Simulation summary

Crystal  Space group  System  Theory  Result  measured
fcc barium  -  -  optB86b-vdW  volume 58.6 Å^3/atom  Ba (Im-3m): volume = 63.44 Å³/atom (300 K, diffraction)
hexagonal AlB3As4  P-6m2, no. 187  -  PBE+D3(BJ)  volume 19.8 Å^3/atom  -
tetragonal AlNbO4 (aluminum niobate)  I-4m2, no. 119  lattice parameters set to ScNbO4 values  r2SCAN  mean distance to the closest neighbouring atom 2.030 Å; mean distance between the aluminum site and the 6 closest atoms 2.034 Å  -
monoclinic GeSi3O8  C2, no. 5  biaxially strained by +2.4% in the (001) plane  PBEsol  theoretical direct gap Eg,dir 4.711 eV  -